[LDA] Si3C2Ge (P3m1), at 1.5 GPa: volume per atom = 13.0 A^3/atom
[PBE] cubic rubidium tin bromide (No. 221), -1% isotropic strain within the (111) plane: volume per atom = 40.4 A^3/atom
[SevenNet-l3i5 (machine-learned potential)] cubic Sr2MgReO6 (No. 225): volume per atom = 12.7 A^3/atom [lab value: Sr2MgReO6 (I4/mmm): volume 12.30 Å³/atom (diffraction)]
[PET-OMAD-S (machine-learned potential)] tetragonal LiAu3 (No. 139): volume per atom = 15.9 A^3/atom [lab value: LiAu3 (Pm-3m): volume 15.68 Å³/atom (diffraction)]